formula	symmetry	theory	remark	result	experimental value
Sc₂Co₃Ru	P6₃/mmc	DFT (r2SCAN)	-	maximum local moment m_max 1.71 Bohr magnetons; magnetization 0.57 T; Fermi-level spin polarization magnitude 50 %; energy of the lowest non-ferromagnetic order relative to the ferromagnetic state 7 meV per magnetic atom	-
Mg₂Co₃O₈	R3̄m	DFT (r2SCAN)	the magnetic order is undecided	maximum local moment m_max 0.80 Bohr magnetons; magnetization 0.28 T; energy of the lowest non-ferromagnetic order relative to the ferromagnetic state 1 meV per magnetic atom	-
Co₅Ru₁₁	P4/mmm	DFT (r2SCAN)	-	maximum local moment m_max 2.26 Bohr magnetons; magnetization 1.28 T; Fermi-level spin polarization magnitude 23 %; energy of the lowest non-ferromagnetic order relative to the ferromagnetic state 14 meV per magnetic atom	-
V₄O₉	Pnma	r2SCAN+U	the magnetic order is undecided	maximum local moment m_max 0.68 Bohr magnetons; magnetization 0.15 T; Fermi-level spin polarization magnitude 100 %; energy of the lowest non-ferromagnetic order relative to the ferromagnetic state 3 meV per magnetic atom	-
AuSc₇In₈F₄₈	R3̄	PBE0	the magnetic order is undecided	maximum local moment m_max 1.12 Bohr magnetons; magnetization 0.02 T	-
La3OsO7	Cmcm	DFT (r2SCAN)	-	maximum local moment m_max 1.31 Bohr magnetons; magnetization 0.00 T; energy of the lowest non-ferromagnetic order relative to the ferromagnetic state -61 meV per magnetic atom	ordered moment = 1.7 μB (for Os, at 5 K, by neutron diffraction, on a powder)
CsSc₂Br₆	C2/m	r2SCAN+rVV10	-	maximum local moment m_max 0.33 Bohr magnetons; magnetization 0.00 T	-
Ti₅CuSn₃	P6₃/mcm	r2SCAN+rVV10	-	maximum local moment m_max 0.63 Bohr magnetons; magnetization 0.17 T; Fermi-level spin polarization magnitude 9 %; energy of the lowest non-ferromagnetic order relative to the ferromagnetic state 6 meV per magnetic atom	-